Computed values

When Al23SnB8N32 (P1) is calculated with HSE06 hybrid DFT, the calculated VBM–CBM gap is 2.02 eV.

We ran r2SCAN+rVV10 on Ca3SbN (Pm-3m) and found that its calculated VBM–CBM gap is 0.70 eV.

We ran HSE06 with spin-orbit coupling on chalcopyrite CdSiAs2 (I-42d) and found that its calculated VBM–CBM gap is 1.38 eV. Experimentally, it has a band gap of 1.6 eV (chalcopyrite, 298 K).

We ran r2SCAN meta-GGA on Fe4NiSb4 (I4/m) and found that its calculated VBM–CBM gap is 0.00 eV.

When RbScCr2O8 (Pnma) is calculated with HSE06 hybrid DFT, the calculated VBM–CBM gap is 4.00 eV.

We ran r2SCAN meta-GGA on MnIrGa (P63/mmc) and found that its calculated VBM–CBM gap is 0.00 eV.

When BaSrGeO4 (P2_12_12_1) is calculated with HSE06 hybrid DFT, the calculated VBM–CBM gap is 5.83 eV.

We ran HSE06 hybrid DFT on Cs2PbW3O12 (R32) and found that its calculated VBM–CBM gap is 3.94 eV.

When Ca2Mg3ZnAs2P2 (Pm) is calculated with HSE06 hybrid DFT, the calculated VBM–CBM gap is 1.78 eV.

We ran r2SCAN+rVV10 on La3SiPI2 (P21/m) and found that its calculated VBM–CBM gap is 0.00 eV.

We ran HSE06 hybrid DFT on Cu3Mg2SbO6 (C2/m) and found that its calculated VBM–CBM gap is 2.50 eV.

We ran r2SCAN meta-GGA on BeZnSi2As4 (I-4) and found that its calculated VBM–CBM gap is 1.42 eV.

We ran HSE06 hybrid DFT on LaSe2 (P2_1/c) and found that its calculated VBM–CBM gap is 0.76 eV. Experiment gives LaSe2 (P21/c) a band gap of 1.06 eV (film, optical transmission).

When Fe5Sb4 (I4/m) is calculated with r2SCAN meta-GGA, the calculated VBM–CBM gap is 0.00 eV.

We ran HSE06 hybrid DFT on CdGa7Al7PbAs16 (C2) and found that its calculated VBM–CBM gap is 1.25 eV.

When TlBaBiWO6 (R3) is calculated with DD-r2SCANH with spin-orbit coupling, the calculated VBM–CBM gap is 3.28 eV.

We ran r2SCAN+rVV10 on K2AgTaTe2Se2 (Fdd2) and found that its calculated VBM–CBM gap is 1.78 eV.

We ran evGW0 on InGeAsO6 (P312) and found that its calculated VBM–CBM gap is 4.83 eV.

We ran HSE06 hybrid DFT on CuSc23Se24S24 (P1) and found that its calculated VBM–CBM gap is 0.53 eV.

We ran r2SCAN meta-GGA on Y4Cd3F18 (I-43m) and found that its calculated VBM–CBM gap is 5.33 eV.

We ran r2SCAN meta-GGA on MgIn2Ge3O10 (Amm2) and found that its calculated VBM–CBM gap is 1.23 eV.

We ran r2SCAN meta-GGA on Co7Pt3 (C2/m) and found that its calculated VBM–CBM gap is 0.00 eV.

When La2W3O12 (C2/c) is calculated with HSE06 hybrid DFT, the calculated VBM–CBM gap is 5.35 eV.

We ran GW (G0W0 from r2SCAN) on chalcopyrite MgSiP2 (I-42d) (start: r²SCAN) and found that its calculated VBM–CBM gap is 2.28 eV. As measured, it has a band gap of 2.03 eV (chalcopyrite).